DFT results

Q: What does DFT-HSE06 give for tetragonal Au$_2$ZnSnTe$_4$ (space group I$\bar{4}$2m, no. 121)?
A: The near-Fermi-level density of states (DOS, window half-width ≈ 0.2 eV) is 0.033 states/eV per atom.

Q: What does DFT-HSE06 give for rhombohedral Lu$_3$MoO$_6$ (space group R$\bar{3}$, no. 148)?
A: The magnetization M is 0.30 μ_B/atom.

Q: What does DFT-r2SCAN give for rhombohedral In$_2$Ga$_3$NAs$_4$ (space group R3m, no. 160) (+2% biaxial strain in the (0001) plane)?
A: The energy relative to the unstrained structure is 8.523 meV/atom and the average of the two in-plane principal stresses (tension taken as positive) is 2.961 GPa.

Task: estimate the DFT-PBEsol result for tetragonal AgAu$_5$TaNbS$_8$ (space group P$\bar{4}$m2, no. 115).
Answer: theoretical band-gap energy 0.56 eV

Task: estimate the HSE06+D3 result for γ-N (at 3 GPa) (remark: without LO-TO splitting).
Answer: highest-frequency Γ mode without LO–TO splitting 2566 1/cm
Experimentally, N2 (Pa-3) at ambient pressure has a highest zone-centre phonon of 2328 cm⁻¹ (Raman).

Task: estimate the optB88-vdW result for tetragonal LaOsSi$_3$ (space group I4mm, no. 107) (-3% biaxial strain in the (001) plane).
Answer: near-Fermi-level density of states (DOS, window half-width ≈ 0.2 eV) 0.363 states/eV per atom, energy relative to the unstrained structure 22.90 meV/atom and average of the two in-plane principal stresses (tension taken as positive) -6.833 GPa

Task: estimate the r2SCAN+D3(BJ) result for triclinic Hg$_2$PI$_2$ (space group P$\bar{1}$, no. 2).
Answer: density ρ 6.945 g/cc, nearest-neighbor distance averaged over all atoms 2.509 Å, cell parameter a 7.137 Å, cell length b 7.418 Å, unit cell dimension c 7.491 Å and mean distance d$_{avg}$ of the 3 nearest atoms from the P site 2.359 Å

Q: What does DD-RSH-CAM+SOC give for rhombohedral ordered Mg$_{0.4}$Cd$_{0.4}$Hg$_{0.2}$Te (space group R3m, no. 160)?
A: The theoretical band-gap energy is 1.33 eV.

Q: What does DFT-r2SCAN give for orthorhombic NiGe$_2$ (space group Pnnm, no. 58)?
A: The near-Fermi-level density of states (DOS, window half-width ≈ 0.4 eV) is 0.365 states/eV per atom and the highest Γ-point phonon frequency of the simulation cell is 271.9 1/cm.

Task: estimate the DFT-PBEsol result for trigonal In$_3$NAs$_2$ (space group P3m1, no. 156) (+1.5% uniaxial strain along [0001]).
Answer: cell parameter a 4.009 Å, unit cell dimension c 10.23 Å, density ρ 5.929 g/cc, nearest-neighbor distance averaged over all atoms 2.402 Å, smallest first-neighbour distance of arsenic 2.565 Å and maximum first-shell bond length around arsenic 2.670 Å

Task: estimate the DFT-r2SCAN result for PbSnSeS (space group C2/m).
Answer: average distance between S and its 6 nearest neighbours 2.971 Å

Q: What does DFT-HSE06 give for tetragonal V$_2$Ir$_3$Mg (space group P4/mmm, no. 123) (on the lattice of V2Ir3Al)?
A: The near-Fermi-level density of states (DOS, window half-width ≈ 0.2 eV) is 0.647 states/eV per atom.